rutile-type SiO$_{2}$; DFT-r2SCAN; G-modulus: 226 GPa; elastic modulus (E): 546 GPa; vs expt.: shear modulus = 220 GPa (stishovite (rutile structure), 298 K, isotropic average), Young's modulus = 536.2 GPa (single crystal, Hill average of measured single-crystal constants)
tetragonal Nb$_{3}$Ga$_{2}$ in P4/mbm; DFT-r2SCAN; G-modulus: 106 GPa; elastic modulus (E): 267 GPa